DFT results

BiMoN$_{3}$ (Pmc2$_{1}$) | r2SCAN-L | volume: 14.4 Å³/atom
ordered In$_{0.25}$Ga$_{0.75}$As$_{0.25}$Sb$_{0.75}$ (R3m) | GGA-PBEsol | volume: 28.5 Å³/atom
ordered Hf$_{0.5}$Ti$_{0.5}$N (I4$_{1}$/amd) | GGA-PBEsol | volume: 10.5 Å³/atom
Ag$_{3}$As$_{11}$ (Cm), (001) in-plane biaxial strain of -2% | GGA-PBEsol | volume: 23.6 Å³/atom
Hf2TiV3In2C2 (Fmmm) | r2SCAN meta-GGA | volume: 15.2 Å³/atom
ZrAuGa (F-43m) | GGA-PBEsol | volume: 20.0 Å³/atom
Li3Hg2In3Te8 (P-4) | SevenNet-l3i5 (machine-learned potential) | volume: 34.8 Å³/atom
AlAs$_{2}$Ga$_{2}$P (Cm) | r2SCAN meta-GGA | volume: 21.9 Å³/atom
K$_{2}$O$_{6}$OsSr (Fm-3m) | SevenNet-l3i5+D3(BJ) (machine-learned potential) | volume: 16.0 Å³/atom
N$_{6}$NbTa$_{5}$ (I4/mmm) | r2SCAN meta-GGA | volume: 12.6 Å³/atom
SrZn3Al (I4mm) | HSE06 hybrid DFT | volume: 21.2 Å³/atom
ordered Mo$_{0.75}$W$_{0.25}$Te$_{2}$ (P-6m2) | rev-vdW-DF2 | volume: 29.1 Å³/atom
O$_{3}$Sc$_{2}$ (C2/m) | r2SCAN+D3(BJ) | volume: 11.9 Å³/atom [experiment: O3Sc2 (Ia-3): volume 11.92 Å³/atom (diffraction)]
CaLiP (P4/nmm) | GGA-PBEsol | volume: 18.7 Å³/atom
Br$_{6}$Cs$_{2}$HgSn (R-3), (0001) in-plane biaxial strain of +3.6% | r2SCAN meta-GGA | volume: 38.1 Å³/atom
MgHfCuZn (Imm2) | r2SCAN meta-GGA | volume: 16.3 Å³/atom
Al$_{2}$Co$_{3}$Nb (P4/mmm), at p = 10 GPa | DFT-LDA | volume: 11.3 Å³/atom
InGa2Al3P6 (Pmm2) | PET-OMAD-S (machine-learned potential) | volume: 21.1 Å³/atom
ordered Mg$_{0.5}$Zn$_{0.5}$CN$_{2}$ (R-3m), (1,1) superlattice | r2SCAN meta-GGA | volume: 10.7 Å³/atom
Fe$_{3}$Ni$_{2}$ (I4/mmm) | GGA-PBEsol | volume: 10.8 Å³/atom
CdS (Pmmn) | Stillinger-Weber (force field) | volume: 29.3 Å³/atom [experiment: CdS (F-43m): volume 24.81 Å³/atom (diffraction)]
ordered Cd$_{0.5}$Hg$_{0.5}$Se$_{0.25}$S$_{0.5}$Te$_{0.25}$ (Pm), under uniaxial strain of -2% in the [010] direction | Stillinger-Weber (force field) | volume: 27.4 Å³/atom
GaPt$_{3}$Ti$_{2}$ (P4/mmm) | DFT-LDA | volume: 14.9 Å³/atom
AlAs$_{2}$In$_{5}$Sb$_{4}$ (P3m1), (0001) in-plane biaxial strain of +2% | r2SCAN+SOC | volume: 32.8 Å³/atom